Simulation summary

[r²SCAN] rock salt BaSe [Fm3̄m]: melting temperature = 2295 K [expt.: melting point 2053 K]
[r²SCAN] rutile-type CaBr₂: melting temperature = 944.4 K [expt.: melting point 1015 K (CRC Handbook value)]